Calculated properties

formula; space group; system; method; result; observed
Pb3C2Ge; P3m1, no. 156; P = 1 GPa; DFT-PBEsol; "lattice constant a 3.673 Å; lattice constant c 22.11 Å; density 9.233 g/cm³; mean distance to the nearest neighbour 2.417 Å; shortest distance from Pb to its first shell of neighbours 2.260 Å; longest distance from Pb to its first shell of neighbours 3.064 Å"; -
Hf2ZrSiSe8; Amm2, no. 38; -; PBE+D3(BJ); "lattice constant a 5.224 Å; lattice constant b 7.427 Å; lattice constant c 15.29 Å; density 6.202 g/cm³; mean distance to the nearest neighbour 2.520 Å; shortest distance from Hf to its first shell of neighbours 2.544 Å"; -
FePd2Pt; Fmmm, no. 69; FM; DFT-PBE; "lattice constant a 5.521 Å; lattice constant b 7.626 Å; lattice constant c 11.20 Å; density 13.06 g/cm³; mean distance to the nearest neighbour 2.716 Å"; -
NaSn2As2; R-3m, no. 166; -; DFT-PBEsol; "lattice constant a 3.998 Å; lattice constant c 27.48 Å; density 5.371 g/cm³; mean distance to the nearest neighbour 2.761 Å; shortest distance from Na to its first shell of neighbours 3.073 Å; longest distance from Na to its first shell of neighbours 3.073 Å"; a = 4.004, c = 27.594 Å (trigonal layered, SnAs bilayers, hexagonal setting, powder XRD)
trigonal selenium; P3221, no. 154; ε_[11-20] = +1.6%, uniaxial; PBE+D3(BJ); "lattice constant a 4.044 Å; lattice constant c 5.128 Å; density 5.365 g/cm³; mean distance to the nearest neighbour 2.443 Å; shortest distance from Se to its first shell of neighbours 2.443 Å; longest distance from Se to its first shell of neighbours 2.448 Å"; "unstrained Se (hexagonal, P3121): a = 4.366, c = 4.959 Å (298 K); unstrained Se (hexagonal-rhombohedral, gray, P3121): density 4.8 g/cm³"
La2Ni15In11; Cm; -; DFT-PBE; "lattice constant a 12.27 Å; lattice constant b 12.49 Å; lattice constant c 7.990 Å; β of the conventional cell 130.3 °"; -
ordered Ba0.5Ca0.5Si2; P2/m, no. 10; ε_[010] = -1%, uniaxial; DFT-PBE; "lattice constant a 5.224 Å; lattice constant b 3.963 Å; lattice constant c 6.897 Å; density 3.370 g/cm³; mean distance to the nearest neighbour 2.650 Å; shortest distance from Si to its first shell of neighbours 2.397 Å"; -
rutile hafnia; -; -; DFT-PBE; "lattice constant a 4.860 Å; lattice constant c 3.224 Å; density 9.181 g/cm³; mean distance to the nearest neighbour 2.095 Å; shortest distance from Hf to its first shell of neighbours 2.095 Å; longest distance from Hf to its first shell of neighbours 2.098 Å"; HfO2 (phase not stated): density 10.01 g/cm³
TaCrN2; P3m1, no. 156; FM; DFT-PBEsol; "lattice constant a 3.119 Å; lattice constant c 5.420 Å; density 9.493 g/cm³; mean distance to the nearest neighbour 1.909 Å"; -
Cs2RbPb3I9; P-3m1, no. 164; -; DFT-PBE; "lattice constant a 9.029 Å; lattice constant c 11.05 Å; density 4.500 g/cm³; mean distance to the nearest neighbour 3.445 Å"; -
MgAl2S2Se2; I41md, no. 109; (001) in-plane biaxial strain of +3.6%; DFT-PBEsol; "lattice constant a 7.638 Å; lattice constant c 9.953 Å; density 3.436 g/cm³; mean distance to the nearest neighbour 2.450 Å; shortest distance from Mg to its first shell of neighbours 2.459 Å; longest distance from Mg to its first shell of neighbours 2.548 Å"; -
Ba2MgCl4I2; I4/mmm, no. 139; P = 1 GPa; DFT-PBEsol; "lattice constant a 7.792 Å; lattice constant c 10.30 Å; density 3.689 g/cm³; mean distance to the nearest neighbour 2.649 Å; shortest distance from Mg to its first shell of neighbours 2.363 Å; longest distance from Mg to its first shell of neighbours 2.363 Å"; -
anatase TiO2; I41/amd; at 9 GPa; DFT-PBEsol; "lattice constant a 3.752 Å; lattice constant c 9.220 Å; density 4.087 g/cm³; mean distance to the nearest neighbour 1.908 Å; shortest distance from O to its first shell of neighbours 1.908 Å; longest distance from O to its first shell of neighbours 1.958 Å"; TiO2 (anatase, I41/amd) at ambient pressure: a = 3.784, c = 9.515 Å, density 3.89 g/cm³
Er2TbCo13C2; P6/mmm, no. 191; -; DFT-PBE; "lattice constant a 4.963 Å; lattice constant c 10.58 Å"; -
ordered ZnSn0.5Si0.5O3; R3, no. 146; (0001) in-plane biaxial strain of -1.2%; DFT-PBEsol; "lattice constant a 5.017 Å; lattice constant c 13.81 Å; density 6.182 g/cm³; mean distance to the nearest neighbour 1.867 Å; shortest distance from Zn to its first shell of neighbours 1.975 Å; longest distance from Zn to its first shell of neighbours 2.243 Å"; -
ordered Ge0.625Sn0.375; P3m1, no. 156; ε_[0001] = -3.6%, uniaxial; DFT-PBE; "lattice constant a 4.338 Å; lattice constant c 13.61 Å; density 5.386 g/cm³; mean distance to the nearest neighbour 2.550 Å; shortest distance from Sn to its first shell of neighbours 2.622 Å; longest distance from Sn to its first shell of neighbours 2.817 Å"; -
ordered Al2Mg0.5Zn0.5O4; F-43m, no. 216; -; DFT-PBE; "lattice constant a 8.172 Å; density 3.963 g/cm³; mean distance to the nearest neighbour 1.939 Å; shortest distance from Al to its first shell of neighbours 1.932 Å; longest distance from Al to its first shell of neighbours 1.939 Å"; -
Y2Si2O7; P21/m; -2% uniaxial strain along [100]; DFT-PBEsol; "lattice constant a 4.932 Å; lattice constant b 8.107 Å; lattice constant c 7.344 Å; density 4.132 g/cm³; mean distance to the nearest neighbour 1.729 Å; shortest distance from O to its first shell of neighbours 1.610 Å"; "Y2Si2O7 (P21/m): a = 5.036, b = 8.065, c = 7.327 Å (single crystal, single-crystal X-ray diffraction, on the paper's own axes); unstrained Y2Si2O7 (phase not stated): density 4.06 g/cm³"
WTi3S3Se5; Pm, no. 6; (001) in-plane biaxial strain of +1.5%; PBE+D3(BJ); "lattice constant a 5.914 Å; lattice constant b 3.386 Å; lattice constant c 12.04 Å; density 5.638 g/cm³; mean distance to the nearest neighbour 2.467 Å; shortest distance from S to its first shell of neighbours 2.399 Å"; -
ordered Ga0.5Al0.5N; P3m1, no. 156; ε_[1-100] = -1%, uniaxial; DFT-PBE; "lattice constant a 3.151 Å; lattice constant c 10.29 Å; density 4.649 g/cm³; mean distance to the nearest neighbour 1.921 Å; shortest distance from Al to its first shell of neighbours 1.907 Å; longest distance from Al to its first shell of neighbours 1.921 Å"; -
La2YScO6; P3m1, no. 156; -; DFT-PBEsol; "lattice constant a 3.736 Å; lattice constant c 11.65 Å; density 5.988 g/cm³; mean distance to the nearest neighbour 2.243 Å"; -
Al2GaNP2; P3m1, no. 156; P = 4.5 GPa; DFT-PBE; "lattice constant a 3.622 Å; lattice constant c 8.914 Å; density 3.274 g/cm³; mean distance to the nearest neighbour 2.127 Å; shortest distance from Ga to its first shell of neighbours 2.162 Å; longest distance from Ga to its first shell of neighbours 2.326 Å"; -
ordered Sc0.75In0.125Al0.125N; P-42m, no. 111; -; DFT-PBEsol; "lattice constant a 4.817 Å; lattice constant c 9.561 Å; density 3.918 g/cm³; mean distance to the nearest neighbour 2.046 Å"; -
ordered In0.5Al0.5Sb; R3m, no. 160; (0001) in-plane biaxial strain of +1.5%; DFT-PBEsol; "lattice constant a 4.551 Å; lattice constant c 21.78 Å; density 4.913 g/cm³; mean distance to the nearest neighbour 2.720 Å; shortest distance from In to its first shell of neighbours 2.805 Å; longest distance from In to its first shell of neighbours 2.826 Å"; -